{"compound": "monoclinic AuPCl4", "space_group": "#14", "method": "r2SCAN+rVV10", "formation enthalpy [eV atom⁻¹]": -0.77}
{"compound": "orthorhombic In2MgCa3", "space_group": "#65", "method": "r²SCAN", "C44 [GPa]": 37.8, "C55 [GPa]": 37.5, "C66 [GPa]": 7.4}
{"compound": "monoclinic Al2GaMg6", "space_group": "#15", "method": "r²SCAN", "spectral extent of optical hyperbolicity [eV]": 0.00, "avg. Im ε_inter for λ from 800 to 2500 nm": 89}
{"compound": "monoclinic Sn2PbBaSe4", "space_group": "#10", "method": "r2SCAN+rVV10", "minimum tin–selenium bond distance d_min [Å]": 3.01, "minimum lead–selenium bond distance d_min [Å]": 3.13, "minimum barium–selenium bond distance d_min [Å]": 3.18}
{"compound": "rhombohedral CuSi64", "space_group": "#166", "method": "r²SCAN", "shear modulus [GPa]": 58.2, "modulus of elasticity [GPa]": 146, "Poisson's ratio ν": 0.25, "ρ_calc [g/cm3]": 2.38, "hydrostatic bulk modulus [GPa]": 97.0, "universal anisotropy index A^U": 0.29}
{"compound": "orthorhombic RhLaSi", "space_group": "#62", "method": "r²SCAN", "⟨q_Bader⟩(La) [e]": 1.32, "⟨q_Bader⟩(Rh) [e]": -1.08, "⟨q_Bader⟩(Si) [e]": -0.24}
{"compound": "DyMnO3", "space_group": "P63cm", "experiment": "volume 12.64 Å³/atom (diffraction)", "method": "r2SCAN+U", "atomic volume [Å³/atom]": 12.4}
{"compound": "MgV2O4", "space_group": "Pbcm", "method": "r2SCAN+U", "absolute value of the nuclear quadrupole coupling constant of vanadium [MHz]": 7.94, "highest zero-field quadrupole resonance frequency of the V nuclei [MHz]": 1.68}
{"compound": "tetragonal BiAg2CaSb", "space_group": "#129", "method": "r2SCAN+rVV10", "absolute value of the nuclear quadrupole coupling constant of bismuth [MHz]": 375, "highest zero-field quadrupole resonance frequency of the Bi nuclei [MHz]": 62.5, "zz component of the Sb electric-field-gradient tensor in its principal axis system [×10²¹ V/m²]": 7.65, "Sb-site field-gradient asymmetry parameter": 0.00, "absolute value of the nuclear quadrupole coupling constant of antimony [MHz]": 100, "highest zero-field quadrupole resonance frequency of the Sb nuclei [MHz]": 30.1}
{"compound": "triclinic Zn8Cu2Mn", "space_group": "#2", "method": "r²SCAN", "zz component of the Mn electric-field-gradient tensor in its principal axis system [×10²¹ V/m²]": 1.34, "Mn-site field-gradient asymmetry parameter": 0.39, "absolute value of the nuclear quadrupole coupling constant of manganese [MHz]": 10.7, "highest zero-field quadrupole resonance frequency of the Mn nuclei [MHz]": 3.12, "zz component of the Cu electric-field-gradient tensor in its principal axis system [×10²¹ V/m²]": -1.17, "Cu-site field-gradient asymmetry parameter": 0.34}
{"compound": "K2AgRuBr6", "space_group": "R-3m", "method": "r2SCAN+rVV10", "bromine 4p occupation number per atom": 5.5, "Br 4p-band center vs. VBM (occupied states) [eV]": -2.84}
{"compound": "orthorhombic Pt2Rh2Ca3Ge4", "space_group": "#71", "method": "r²SCAN", "resistivity–mean free path product along the worst axis [×10⁻¹⁶ Ω m²]": 38.6}
{"compound": "orthorhombic Ce2LaLiN4", "space_group": "#63", "method": "r²SCAN", "energy offset between the first and second valence bands [eV]": 0.02}
{"compound": "cubic PdSc", "space_group": "#221", "method": "r²SCAN", "bare Drude plasma energy [eV]": 6.77, "lowest plasmon energy [eV]": 10.72, "plasmonic figure of merit −ε′/ε″ at 633 nm": 0.98, "solar absorptance α_s (opaque) [%]": 37, "visible light transmission (VLT) through a 10 nm film [%]": 60, "avg. Im ε_inter for λ from 800 to 2500 nm": 8.8}
{"compound": "orthorhombic PdLa2As", "space_group": "#63", "method": "r2SCAN+rVV10", "bare Drude plasma energy [eV]": 3.01, "smallest eigenvalue of the unscreened plasma frequency tensor [eV]": 1.18, "lowest plasmon energy [eV]": 10.88, "solar absorptance α_s (opaque) [%]": 56, "visible light transmission (VLT) through a 10 nm film [%]": 38, "spectral extent of optical hyperbolicity [eV]": 0.00}
{"compound": "orthorhombic Sn2MnS4", "space_group": "#65", "method": "r²SCAN", "manganese 3d occupation number per atom": 5.2, "occupied Mn 3d band center relative to the Fermi level [eV]": -3.04, "tin 5s occupation number per atom": 1.6, "occupied Sn 5s band center relative to the Fermi level [eV]": -6.64, "tin 5p occupation number per atom": 1.8, "sulfur 3p occupation number per atom": 4.7}
{"compound": "ZnGa12Al6", "space_group": "R-3", "method": "r²SCAN", "plasma frequency ω_p [eV]": 6.24, "square root of the mean-square Fermi velocity [×10⁵ m/s]": 8.75, "λ × ρ_0 [×10⁻¹⁶ Ω m²]": 11.7, "lowest free-carrier plasma energy [eV]": 6.06, "maximum plasma frequency [eV]": 6.58, "product of bulk resistivity and mean free path (ρ_0λ) along the optimal axis [×10⁻¹⁶ Ω m²]": 10.6}
{"compound": "hexagonal Bi2Ti6As", "space_group": "#189", "method": "r²SCAN", "minimum titanium–arsenic bond distance d_min [Å]": 2.53, "minimum titanium–bismuth bond distance d_min [Å]": 2.83}
{"compound": "BaBSe3", "space_group": "C2/m", "method": "r2SCAN+rVV10", "absolute value of the nuclear quadrupole coupling constant of boron [MHz]": 2.07, "highest zero-field quadrupole resonance frequency of the B nuclei [MHz]": 1.08}
{"compound": "tetragonal RhNiFeMo", "space_group": "#119", "method": "r²SCAN", "zz component of the Ni electric-field-gradient tensor in its principal axis system [×10²¹ V/m²]": -0.16, "Ni-site field-gradient asymmetry parameter": 0.00, "absolute value of the nuclear quadrupole coupling constant of nickel [MHz]": 0.633, "highest zero-field quadrupole resonance frequency of the Ni nuclei [MHz]": 0.316, "zz component of the Rh electric-field-gradient tensor in its principal axis system [×10²¹ V/m²]": -1.15, "Rh-site field-gradient asymmetry parameter": 0.00}
{"compound": "monoclinic Re2Sc3Si4", "space_group": "#15", "method": "r²SCAN", "density of electronic states at ε_F [per eV per atom]": 0.43}
{"compound": "Pd2Pt3Zn", "space_group": "Fddd", "method": "r²SCAN", "palladium 4d density of states at the Fermi energy per eV per palladium atom": 1.03, "platinum 5d density of states at the Fermi energy per eV per platinum atom": 1.35, "zinc 3d density of states at the Fermi energy per eV per zinc atom": 0.010}
{"compound": "AlMoO(PO4)2", "space_group": "P4/ncc", "method": "r2SCAN+U", "shear modulus [GPa]": 35.0, "modulus of elasticity [GPa]": 77.5, "Poisson's ratio ν": 0.11, "ρ_calc [g/cm3]": 3.23, "hydrostatic bulk modulus [GPa]": 31.5, "universal anisotropy index A^U": 2.2}
{"compound": "monoclinic PoCl", "space_group": "#12", "method": "r2SCAN+rVV10", "formation enthalpy [eV atom⁻¹]": -0.57}
{"compound": "orthorhombic MnK5H8", "space_group": "#65", "method": "r²SCAN", "average electron effective mass [m₀]": 2.80}
{"compound": "BaCa3Zn", "space_group": "P21/m", "method": "r²SCAN", "barium 5p occupation number per atom": 6.0, "occupied Ba 5p band center relative to the Fermi level [eV]": -14.63, "zinc 3d occupation number per atom": 10, "occupied Zn 3d band center relative to the Fermi level [eV]": -7.36}
{"compound": "HfFeRuGe", "space_group": "F-43m", "method": "r²SCAN", "m*_DOS (electrons) [m₀]": 6.2, "effective density of states in the conduction band at 300 K [cm^-3]": 3.9e+20, "spacing of the two lowest CBs [eV]": 0.00, "hole mass [m₀]": 0.21, "hole density-of-states effective mass [m₀]": 0.49, "N_v at 300 K [cm^-3]": 8.5e+18}
{"compound": "triclinic C12H13NO3RuSi", "space_group": "#2", "method": "r2SCAN+rVV10 shifted to the HSE06 gap", "long-wavelength refractive index": 1.83, "ε_inf": 3.34, "n(589 nm)": 1.88, "static electronic birefringence": 0.143, "optical birefringence at 589 nm": 0.161, "V_d": 20}
{"compound": "CaLa3Ni14", "space_group": "R3m", "method": "r²SCAN", "calcium 3d density of states at the Fermi energy per eV per calcium atom": 0.16, "lanthanum 5d density of states at the Fermi energy per eV per lanthanum atom": 0.32, "lanthanum 4f density of states at the Fermi energy per eV per lanthanum atom": 0.045, "nickel 3d density of states at the Fermi energy per eV per nickel atom": 0.70}
{"compound": "hexagonal InPdGd", "space_group": "#189", "method": "r²SCAN", "indium 5s occupation number per atom": 1.1, "occupied In 5s band center relative to the Fermi level [eV]": -5.77, "indium 5p occupation number per atom": 2.2, "occupied In 5p band center relative to the Fermi level [eV]": -2.33}
{"compound": "monoclinic MnY3Te", "space_group": "#11", "method": "r2SCAN+rVV10", "density of electronic states at ε_F [per eV per atom]": 0.73}
{"compound": "orthorhombic GaK2CsBr4", "space_group": "#63", "method": "r2SCAN+rVV10", "atomic volume [Å³/atom]": 37.4}